| Crystal | Symmetry | System | experimental value | Method | Remark | Result |
|---|---|---|---|---|---|---|
| B2 RuAl | Pm-3m, #221 | - | volume 13.39 Å³/atom (diffraction) | PBEsol | - | average volume per atom 13.2 Å^3/atom |
| C16H10HgN4S4 | C2, #5 | - | - | rVV10 | - | formation energy -0.02 eV per atom |
| CdI3 | C2, #5 | - | - | HSE06 | - | theoretical direct band gap 2.840 eV; median of the optical transition energies 6.287 eV |
| Nb2Fe3Co | P63/mmc | at 8 GPa | - | GAM | - | theoretical bandgap 0.00 eV |
| Sn2SSeTe2 | P2, #3 | - | - | r2SCAN | doubtful: it includes the strain energy of another functional's geometry | formation energy -0.22 eV per atom |
| Fe3CoPt4 | P4/mmm, #123 | - | - | PBEsol | - | formation energy -0.17 eV per atom |
| Zn2In2GaGe | P1, #1 | ε_biax = +1.6% in the (001) plane, all other strains zero | - | r2SCAN | - | mean nearest-neighbour (NN) spacing 2.712 Å; min. Ga–1NN distance 2.696 Å; distance from Ga to its farthest first-shell neighbor 2.783 Å |
| LaPtAuCd2 | P4/nmm, #129 | - | - | r2SCAN | - | average volume per atom 22.9 Å^3/atom |